First-principles data

At the vdW-DF level, rhombohedral BaSrAsBr (space group R3m) shows a calculated smallest direct gap of 1.781 eV. At the HSE12 level, tetragonal Cs₂Sr₂PBi (space group P4mm) shows a calculated smallest direct gap of 1.719 eV. According to DFT (PBEsol), chalcopyrite BeSiN2 (space group I-42d) (+1.5% biaxial strain in the (100) plane, other dimensions held) has a calculated smallest direct gap of 3.441 eV. According to DD-r2SCANH, In2Te2BrI (space group Cm) has a calculated smallest direct gap of 2.587 eV. According to r2SCAN+SOC, trigonal SnBi₄S₇ (space group P3̄m1) (+1.2% [112̄0] uniaxial strain) has a calculated smallest direct gap of 0.342 eV. According to mBJ, trigonal ordered Ga₀.₇₅Al₀.₂₅N (space group P3m1) (+2.4% (0001) biaxial strain, out-of-plane dimension fixed) has a calculated smallest direct gap of 3.207 eV. Experiment gives Ga0.75Al0.25N (alloy, P63mc) a band gap of 3.95 eV (film, 106 nm, 300 K, spectroscopic ellipsometry). At the r2SCAN0 level, cubic LiSr₄B₃N₆ (space group Im3̄m) shows a calculated smallest direct gap of 5.200 eV. At the GW (G₀W₀@PBE) level, tetragonal AlP (space group P4₂/mnm) ((100) biaxial strain, ε = -1.5%) shows a calculated smallest direct gap of 2.826 eV. When unstrained AlP (F-43m) is measured, the smallest direct gap is 3.62 eV. According to PBEsol+U, tetragonal AgZn₂AlO₄ (space group I4̄2m) has a calculated smallest direct gap of 0.964 eV. At the SCAN0 level, rhombohedral Pb₂Zn₂S₃Te (space group R3m) shows a calculated smallest direct gap of 2.114 eV. According to MS1, rhombohedral Na₂HfWO₆ (space group R3̄) has a calculated smallest direct gap of 2.703 eV. According to HSE12s, cubic BaCaAuAs (space group F4̄3m) has a calculated smallest direct gap of 1.217 eV. At the evGW0@r2SCAN level, HfO2 (space group Pca21) (-1.5% uniaxial strain along [001]) shows a calculated smallest direct gap of 6.708 eV. Experiment gives unstrained HfO2 (phase not stated) a smallest direct gap of 5.9 eV. According to PBEsol+D3, rhombohedral BSe (space group R3̄m) ((0001) biaxial strain, ε = -0.8%) (remark: doubtful: the cell may not be fully relaxed) has a calculated smallest direct gap of 2.855 eV. According to HSE06 hybrid DFT, monoclinic BaGa₂O₄ (space group P2₁) (in the SrGa₂O₄ lattice) has a calculated smallest direct gap of 5.174 eV. At the B3PW91 level, hexagonal KLuO₂ (space group P6₃/mmc) (under +4.5% shear between [11̄00] and [112̄0]) shows a calculated smallest direct gap of 5.600 eV. According to HSE06 hybrid DFT, rhombohedral B₂AsSb (space group R3m) (in the B₂PSb lattice) has a calculated smallest direct gap of 2.201 eV. At the HSE06 hybrid DFT level, CsO3I (space group R3m) (remark: doubtful: two programs disagree under PBEsol) shows a calculated smallest direct gap of 4.562 eV. Measurements on it find a band gap of 4.2 eV (powder). At the HSE06 hybrid DFT level, Y2C3N6 (space group C2/m) (-1.2% biaxial strain in the (001) plane) shows a calculated smallest direct gap of 3.771 eV, an energy relative to the unstrained cell of 1.990 meV/atom and a mean in-plane stress, positive in tension of -2.126 GPa. At the DD-r2SCANH level, monoclinic BaPbCdO₂Cl₂ (space group Cm) shows a calculated smallest direct gap of 4.952 eV. At the HSE06 hybrid DFT level, rhombohedral Cd₂Zn₃SSe₄ (space group R3m) shows a calculated smallest direct gap of 1.863 eV. According to r2SCAN+rVV10, monoclinic SeS₂ (space group C2) has a calculated smallest direct gap of 2.077 eV. According to HSE06 hybrid DFT, tetragonal GaAl₂N₃ (space group I4̄m2) (6 GPa) has a calculated smallest direct gap of 4.816 eV. Experimentally, GaAl2N3 (alloy, P63mc) has a band gap of 4.87 eV (film, optical transmittance and reflectance). According to HSEsol, orthorhombic GaAlNP (space group Pmc2₁) has a calculated smallest direct gap of 1.139 eV. At the mTASK level, trigonal Al₃PAs₂ (space group P3m1) (+2.4% (0001) biaxial strain, out-of-plane dimension fixed) shows a calculated smallest direct gap of 3.727 eV. At the M06-SX level, trigonal NaAgPtBr₆ (space group P312) shows a calculated smallest direct gap of 2.429 eV. According to GW (G₀W₀@r2SCAN), monoclinic Pd₂Cl₅F₃ (space group Cm) (remark: doubtful) has a calculated smallest direct gap of 1.381 eV. At the GW (G₀W₀@HSE06) level, monoclinic BiNbO₄ (space group P2/c) (in the InNbO₄ lattice) shows a calculated smallest direct gap of 3.467 eV. Experiment gives BiNbO4 (P-1) an optical gap of 3.36 eV (at an unstated temperature, by diffuse reflectance, on a polycrystal). At the MS-PBEl level, tetragonal MgY₂SiO₆ (space group I4/m) shows a calculated smallest direct gap of 4.177 eV. According to r2SCANh, monoclinic HgZn₂Se₃ (space group C2) has a calculated smallest direct gap of 1.852 eV. According to HSE06 hybrid DFT, monoclinic ordered Y₂S₂.₅Te₀.₅ (space group C2/m) (in the Bi₄S₅Te lattice) has a calculated smallest direct gap of 1.321 eV. At the HSE06 hybrid DFT level, rhombohedral MgAl₂HfO₆ (space group R3) shows a calculated smallest direct gap of 6.998 eV.